In the lab, unstrained Cu1 Fe1 Se2 (P-42c) shows a volume of 21.12 Å³/atom (diffraction). Calculations on Cu1 Fe1 Se2 (#111) (+3% isotropic strain within the (001) plane) with SevenNet-0 (machine-learned potential) yield a volume of 21.6 Å³ per atom.